- calcium indium oxide (Ca3InO) (P63/mmc), (11-20) face, 13.7 Å thin film: r2SCAN average nearest-neighbor distance ⟨d_NN⟩ 2.554 Å, extent of the slab's atomic coordinates along the surface normal 13.56 Å, shortest interatomic contact 2.322 Å
- SrBeAsH (P4/nmm), neutral H interstitial, 32-atom cell: HSE06 calculated largest energy gap near the Fermi level 1.559 eV, calculated HOMO-LUMO gap 0.000 eV
- Cr2NbMoN4 (P3m1): vdW-DF2 mean density of states in a window of roughly ±0.4 eV centred on E_F 0.556 states/eV per atom
- ordered Rb2AgP0.5As0.5 (Amm2): r2SCAN (remark: doubtful) harmonic mean of the directional hole effective masses 1.907 m0
- Cd4Hg2S3Se3 (Pmm2), neutral point defect Va_Cd (site 4 of 4), 24 atoms/cell: SOGGA11 calculated largest energy gap near the Fermi level 1.401 eV, calculated HOMO-LUMO gap 0.000 eV
- Sr2YAsO6 (R-3), neutral point defect Va_Sr, 30 atoms/cell: r2SCAN average outward breathing displacement of the defect's nearest neighbours 0.044 Å, max. displacement of host atoms 0.116 Å
- YNiZn4 intermetallic (P-6m2): PBEsol bulk modulus B 107 GPa
- Bi2OS2 (Ibam), point defect Sb_Bi, 1-in-12 replacement: DD-PBE0 calculated largest energy gap near the Fermi level 2.075 eV, calculated HOMO-LUMO gap 2.075 eV; vs measured: undoped Bi2OS2 (tetragonal layered, CeOBiS2 type, P4/nmm): band gap 0.99 eV (powder, diffuse reflectance)
- titanium gallium nitride (Ti5Ga2N3) (R-3m): r2SCAN mean density of states in a window of roughly ±0.4 eV centred on E_F 0.446 states/eV per atom
- Nb2CN (P63/mmc): r2SCAN mean density of states in a window of roughly ±0.4 eV centred on E_F 0.375 states/eV per atom
- rock-salt GaN, point defect Al_Ga, with 12.5% aluminum: GW (G0W0 from r²SCAN) calculated largest energy gap near the Fermi level 2.048 eV, calculated HOMO-LUMO gap 2.048 eV; vs measured: undoped GaN (wurtzite): band gap 3.5 eV (direct, T up to about 10 K)
- CaInClBr2 (Cmcm), neutral Cl vacancy, 30-atom cell, from the pure elements: r2SCAN (remark: doubtful: it includes the strain energy of another functional's geometry) E_f 4.09 eV